- TiNbN2 [C2/m], +1.6% uniaxial deformation along [100]: DFT (LDA) lattice parameter a 15.90 Å, lattice parameter b 3.002 Å, c-axis lattice parameter 5.221 Å, crystallographic density Dx 7.155 g/cc, mean NN distance 2.125 Å, minimum distance from Ti to its nearest neighbors 2.096 Å
- GaAl2As3 [Imm2], -2.4% uniaxial deformation along [100]: GFN1-xTB (tight binding) volume per atom 22.2 Å³ per atom
- Mo2Se3Te [P3m1], -1.2% biaxial strain in the (0001) plane: GLLB-SC electron band mass 0.48 mₑ
- BaSrTi2O6 [P4/mmm], -1.2% uniaxial deformation along [100]: DFT-PBE computed lowest direct bandgap 1.890 eV [experiment: BaSrTi2O6 (alloy, Pm-3m): smallest direct gap 3.96 eV (film, optical transmittance)]
- bronze-phase TiO2, -1.2% isotropic strain within the (010) plane: DFT-PBEsol (remark: doubtful) hole effective mass (harmonic mean over directions) 3.572 mₑ [experiment: unstrained TiO2 (anatase, I41/amd): hole mass 0.8 m_e]
- Al4TeSe2S [P3m1], +0.75% isotropic strain within the (0001) plane: PBE+D2 volume per atom 25.4 Å³ per atom
- ReSeTe, sheet: DFT (LDA) density of states within about 0.2 eV of the Fermi energy 0.872 states/eV per atom
- Pb2HfNbO6 [P4/mmm]: DFT-PBEsol lattice parameter a 4.075 Å, c-axis lattice parameter 8.146 Å, crystallographic density Dx 9.600 g/cc, mean NN distance 2.193 Å, minimum distance from Hf to its nearest neighbors 2.037 Å, largest Hf–ligand distance in the first coordination shell 2.074 Å
- Zn4VN4 [P-43m]: TPSS net magnetic moment μ 0.11 μB/atom
- GeO [Cmce]: r2SCAN+rVV10 computed band gap Eg 2.07 eV
- CuAl2B6 [R-3m]: DFT-PBE lowest ω_opt(Γ) (< 0 if imaginary) 32.73 cm⁻¹
- CaLaTi2O6 [Fm-3m], pressurized to 3 GPa: DFT (r2SCAN) volume per atom 11.6 Å³ per atom